DFT results

| Crystal | Symmetry | Theory | Cell volume per atom [Å³/atom] | experimental value |
|---|---|---|---|---|
| calcium thulium sulfide Ca2Tm5S8 | I4/mmm, No. 139 | r2SCAN | 21.8 | - |
| gallium selenide Ga2Se5 | Pnn2, No. 34 | HSE06 | 26.8 | - |
| Zr3Ag | Pm-3m | r2SCAN+rVV10 | 21.0 | Zr3Ag (P4/mmm): volume = 20.78 Å³/atom (diffraction) |
| LiTi6C5O2 | R3m, No. 160 | r2SCAN | 10.1 | - |
| Ra2ThPt2Au4 | P-3m1 | r2SCAN | 27.1 | - |
| Ge2Si | Cmcm, No. 63 | r2SCAN | 23.4 | - |
| silver palladium platinum sulfide Ag2PdPtS4 | P2/m, No. 10 | HSE06 | 20.1 | - |
| yttrium indium telluride Y3InTe6 | Cmc2_1, No. 36 | r2SCAN+rVV10 | 33.1 | - |
| Co-Be-Al compound CoBeAl3 | Cmcm, No. 63 | r2SCAN | 13.5 | - |
| TiRuSi2Se6 | R3 | r2SCAN+rVV10 | 21.8 | - |
| ordered MoTe1.5Se0.5 | P6_3/mmc, No. 194 | r2SCAN+rVV10 | 24.5 | - |
| yttrium bismuth selenide YBiSe2 | R-3m, No. 166 | r2SCAN+rVV10 | 30.8 | - |